Simulation summary

[GGA-PBEsol] rhombohedral YInScAlO₆ (R3, #146): elastic Debye temperature = 568.5 K
[r²SCAN] wurtzite MgTe (P63mc), (11-20) surface, 13.7 Å film: calculated smallest direct gap = 3.282 eV [measured: bulk MgTe (β, wurtzite, P63mc): band gap 3.49 eV (direct)]
[RPBE] zinc-blende HgSe: calculated band gap = 0.0 eV [measured: band gap 0.0 eV (zero-gap material)]
[LDA] H4MgMnO4, sheet (remark: not the ground state): electron affinity = 0.5 eV
[PBE+D3(BJ)] monoclinic PtSiSe₂TeS (Cm, #8), isolated sheet, number of layers: 2: mean distance to the nearest neighbour = 2.435 Å, height between the outermost atoms = 8.533 Å, mean spacing of the layers = 5.613 Å
[MACE-MPA-0 (machine-learned potential)] GaAlN2 (Cm), neutral Al vacancy (site 1 of 2), under -3.6% of biaxial strain in the (100) plane ({0001} on the underlying hexagonal axes), 32-atom cell, from the pure elements: defect formation energy = 8.6 eV
[SevenNet-l3i5 (machine-learned potential)] trigonal Ba₃SrNb₂O₉ (P3̄m1, #164), F incorporated on the O sublattice (FO) (6-fold site), on 1 of 18 sublattice sites: substitution energy = -0.6 eV
[GGA-PBEsol] Ge₂SSe, neutral antisite Ge on the S sublattice (GeS) in a sheet, 36-atom supercell, referenced to the pure elements: defect formation energy = 2.3 eV
[LAK] cubic Au₂Bi (Fd3̄m, #227): density of states within about 0.4 eV of the Fermi level = 0.273 states/eV per atom
[r²SCAN] cubic Mo (Im3̄m, #229): lattice constant a = 3.151 Å [measured: a = 3.147 Å (powder, 298 K, X-ray diffraction)]
[PET-OMat-S (machine-learned potential)] beta-Si₃N₄, neutral vacancy on the Si sublattice (VSi), supercell size: 28 atoms, chemical potential limit: N-rich: defect formation energy = 8.5 eV
[GGA-PBE] Rb2NaCoF6 (Fm-3m), (110) surface, 6.1 Å film: surface energy = 0.4 J/m²
[rev-vdW-DF2] hexagonal WSeTe (P6̄m2, #187), Cr incorporated on the W sublattice (CrW) (next to 6 Se), on 1 of 8 sublattice sites (remark: doubtful): calculated widest gap near the Fermi level = 0.302 eV, calculated gap between filled and empty levels = 0.302 eV
[GGA-PBEsol] TiO (P-62m), Pb substituting for Ti (6-fold site), 5.56% Pb: density of states within about 0.4 eV of the Fermi level = 0.215 states/eV per atom
[GGA-PBE] alpha-Sn (Fd-3m): volume = 37 Å³ per atom [measured: volume 34.19 Å³/atom (diffraction)]
[r²SCAN] fcc Al, neutral O at an interstitial site (Oᵢ), cell size N_atoms = 27: density of states within about 0.4 eV of the Fermi level = 0.356 states/eV per atom
[GGA-PBEsol] triclinic CsK₃Se₅S (P1, #1) (remark: doubtful): hole mass (harmonic mean over directions) = 1.831 m_e
[LDA] monoclinic Pb₂Ge₂Se₃Te₃ (Cm, #8): mean distance from Se to its nearest neighbour = 2.642 Å
[HSE06@PBE] GeSi2 (P-3m1), (11-20) surface, 7.8 Å film, hydrogen-capped: ionization potential = 5.0 eV
[GGA-PBE] polar orthorhombic ZrO₂(100), 5.3 Å thick film: ionization potential = 7.3 eV
[r²SCAN] YScAlN3 (P1), Ti substituting for Sc (site 2 of 2), 1 in 4: calculated widest gap near the Fermi level = 0.681 eV, calculated gap between filled and empty levels = 0.000 eV
[GGA-PBEsol] hexagonal Ta₂NbN₃ (P6̄, #174), neutral vacancy on the N sublattice (VN), 36-atom supercell, referenced to the pure elements: defect formation energy = 3.6 eV
[HSE03] GaInAsBi (P3m1), (11-20) surface, 4.3 Å film: calculated smallest direct gap = 1.808 eV
[r²SCAN] WSn2 (P6222), (0001) surface, 10.0 Å film: surface energy = 1.0 J/m²
[GGA-PBE] Mn (P4132), (001) surface, 5.9 Å film (remark: doubtful: it includes the strain energy of another functional's geometry): surface energy = 3.3 J/m²
[PET-OMat-S (machine-learned potential)] K2PdC2 (P-3m1), neutral K interstitial, 30-atom cell, from the pure elements: defect formation energy = 0.5 eV
[GGA-PBEsol] monoclinic Hf₃Zr₂SnO₂ (C2, #5): mean distance from Zr to its 2 nearest neighbours = 2.213 Å, mean distance from Sn to its 2 nearest neighbours = 2.763 Å
[PET-OMat-S (machine-learned potential)] orthorhombic PdNiGeSi (Pmm2, #25): volume = 14 Å³ per atom
[GGA-PBE] HfScN2 (P4/mmm): volume = 12 Å³ per atom
[PBE0@PBE] BPS4 (I-4), (100) surface, 7.9 Å film: calculated smallest direct gap = 3.858 eV [measured: bulk BPS4 (alloy, Ibam): band gap 3.3 eV (UV-vis-NIR spectroscopy)]
[PET-OMAD-S (machine-learned potential)] BaN2 (C2/c): volume = 18 Å³ per atom [measured: volume 18.37 Å³/atom (295 K, diffraction)]
[HSE06@PBE] monoclinic Bi₄SSe₅ (C2/m, #12), isolated sheet, number of layers: 2: calculated band gap = 0.9 eV